When CsGdMnSe₃ (cesium gadolinium manganese selenide) (Cmcm, #63) is calculated with GGA-PBEsol (remark: not the ground state), the lattice constant a is 4.187 Å, the lattice constant b is 15.72 Å and the lattice constant c is 10.99 Å. Measurements on it find a = 4.236, b = 15.761, c = 11.138 Å (single crystal, 153 K, single-crystal X-ray diffraction, on the paper's own axes). We ran HSE on ordered Mg₀.₂₅Hg₀.₂₅Zn₀.₅Te₀.₅Se₀.₅ (P1, #1) and found that its volume is 28.4 Å³ per atom. We ran OFR2 on Pd substituting for Pt in Fe4Co2PtNi (P4/mmm) (1 in 4) and found that its density of states within about 0.4 eV of the Fermi level is 0.952 states/eV per atom, its spin polarisation near the Fermi level is -50.18 %, its net spin moment of the cell is 59.33 μB and its largest spin moment on one atom is 2.710 μB. We ran HISS on NbWSi2C4 (P3m1) and found that its density of states within about 0.2 eV of the Fermi level is 0.236 states/eV per atom. We ran OFR2 on a neutral Se vacancy (next to 2 Mo and 1 Ti) in WTiMo2Se8 (Pmm2) (24-atom cell) and found that its density of states within about 0.4 eV of the Fermi level is 0.248 states/eV per atom. We ran GGA-PBEsol on NbMoCr₂C₂ (niobium molybdenum chromium carbide) (P4mm, #99) and found that its bulk modulus is 289 GPa. When aluminum at the gallium position (Al_Ga) in Ga₄NPAs₂ (I4̄2m, #121) (1 of 16 replaced) is calculated with sX-LDA, the theoretical widest gap near the Fermi level is 0.678 eV and the theoretical gap between filled and empty levels is 0.678 eV. We ran PET-OMAD-S (machine-learned potential) on a (112̄0) slab of SrYPt₂P₂ (strontium yttrium platinum phosphide) (P3̄m1, #164) (6.1 Å thick film) and found that its surface energy is 1.31 J/m². When hafnium at the titanium position (Hf_Ti) in intermetallic Ti₂MoCo (Fm3̄m, #225) (1 of 16 replaced) is calculated with MS0, the density of states within about 0.4 eV of the Fermi level is 0.727 states/eV per atom. We ran WC on Sc₅GeS₄ (I4/m, #87) and found that its density of states within about 0.2 eV of the Fermi level is 0.454 states/eV per atom. When intermetallic ScZr₄In (Cmmm, #65) is calculated with optB86b-vdW, the density of states within about 0.2 eV of the Fermi level is 1.172 states/eV per atom. We ran MACE-MPA-0 (machine-learned potential) on VNiGa2 (P4/mmm) and found that its bulk modulus is 130 GPa.